First-principles data

Experimentally, unstrained SnO2 (P42/mnm) has a band gap of 3.5 eV (approximate). According to HSE06@PBE, rutile SnO2 ((001) biaxial strain, ε = +1%) has a computed smallest valence-to-conduction band gap at the same k-point of 2.898 eV.
As measured, unstrained ScPb2NbO6 (alloy, Pm-3m) has a band gap of 3.2 eV (optical absorption edge). At the r2SCAN level, orthorhombic ScPb2NbO6 (Amm2) ((001) biaxial strain, ε = -1%) shows a computed smallest valence-to-conduction band gap at the same k-point of 3.174 eV.
When CdS (P63mc) is measured, the band gap is 2.5 eV (298 K). At the HSE06 level, rock-salt CdS shows a computed smallest valence-to-conduction band gap at the same k-point of 2.639 eV.
At the HSE06 level, orthorhombic Na2LiS3 (Amm2) ((001) biaxial strain, ε = +1%) shows a computed smallest valence-to-conduction band gap at the same k-point of 2.754 eV.